First-principles data

| Crystal | Space group | System | Theory | Remark | Result | experiment |
|---|---|---|---|---|---|---|
| Cr3Si | Fm-3m | +0.8% uniaxial strain along [001] | r²SCAN | doubtful | lowest optical phonon frequency at Γ (imaginary shown as negative) 209.8 1/cm | - |
| Hf3TiC4 | Cmmm | - | SOGGA | - | average DOS within approximately ±0.2 eV of the Fermi level 0.147 states/eV per atom | - |
| In2Ga2SSe3 | Pm | - | rVV10 | - | average volume per atom 27 Å³/atom | - |
| LaTiGaGe2 | I-4m2 | - | SCAN | doubtful: the average over energy may be far from the value at the Fermi level itself, and can even change the other way | average DOS within approximately ±0.2 eV of the Fermi level 0.692 states/eV per atom | - |
| Cu2ZnSnS4 | I-42m | - | r²SCAN | - | average volume per atom 20 Å³/atom | Cu2ZnSnS4 (I-4): volume = 20.02 Å³/atom (293 K, diffraction) |
| W2AgRh | Pmm2 | - | r²SCAN | - | electron-phonon coupling constant λ 0.618; electron mean free path at 300 K 4.288 nm | - |
| Hg6SSe5 | P3m1 | - | r²SCAN | - | average volume per atom 29 Å³/atom | - |
| LaCoNiGa5 | Imm2 | - | HSE06 | - | average DOS within approximately ±0.4 eV of the Fermi level 0.300 states/eV per atom | - |
| Zr3Sn | Pm-3m | - | HSE06 | without LO-TO splitting | maximum zone-center phonon frequency (no LO-TO splitting) 175 1/cm | - |
| ZnAlSbTe | R3m | +1% uniaxial strain along [1-100] | LC-ωPBE | - | theoretical direct gap Eg,dir 6.309 eV | - |
| LaEr2Ga | P4/mmm | - | PBEsol | doubtful | average DOS within approximately ±0.2 eV of the Fermi level 3.438 states/eV per atom | - |
| BaOsO3 | Pm-3m | - | CHGNet 0.3.0 (machine-learned potential) | - | lowest optical phonon frequency at Γ (imaginary shown as negative) 80.73 1/cm | - |